Simulation summary

Within rev-vdW-DF2, fergusonite YNbO4 [C2/c] is found to have a volume of 12.3 Å³ per atom. Experimentally, it has a volume of 12.36 Å³/atom (diffraction).
Within DFT (r2SCAN), Bi6FeNb3O18 [P1] is found to have a volume of 13.7 Å³ per atom.
Within DFT (r2SCAN), orthorhombic Sm3Ga2Sn3 [Cmcm] is found to have a volume of 25.0 Å³ per atom.
trigonal PtTe2 [P-3m1] was studied in vdW-DF-cx, where its volume equals 24.5 Å³ per atom. Measurements on it find a volume of 24.43 Å³/atom (diffraction).
tetragonal MgZnS2 [P-4m2] was studied in r2SCANh, where its volume equals 21.1 Å³ per atom.
rhombohedral Al6C3N2 [R-3m] was studied in DFT (r2SCAN), where its volume equals 11.2 Å³ per atom. Experimentally, Al6C3N2 (R-3m) has a volume of 11.08 Å³/atom (diffraction).
Within r2SCAN+rVV10, orthorhombic BaIn2Bi [Cmcm] is found to have a volume of 32.6 Å³ per atom.
trigonal MoTeSe [P-3m1] was studied in r2SCAN+D4, where its volume equals 23.2 Å³ per atom.